DFT results

## zinc blende beryllium sulphide (space group No. 216)
GGA-PBE results
lattice constant a: 4.877 Å
density: 2.352 g/cm³
mean distance to the nearest neighbour: 2.112 Å
shortest distance from Be to its first shell of neighbours: 2.112 Å
longest distance from Be to its first shell of neighbours: 2.112 Å
measured: a = 4.87 Å (zinc blende (B3), powder, 300 K, energy-dispersive x-ray diffraction), density = 2.36 g/cm³ (ZnS type)

## CSn3 (space group No. 6)
LDA results
calculated band gap: 0.00 eV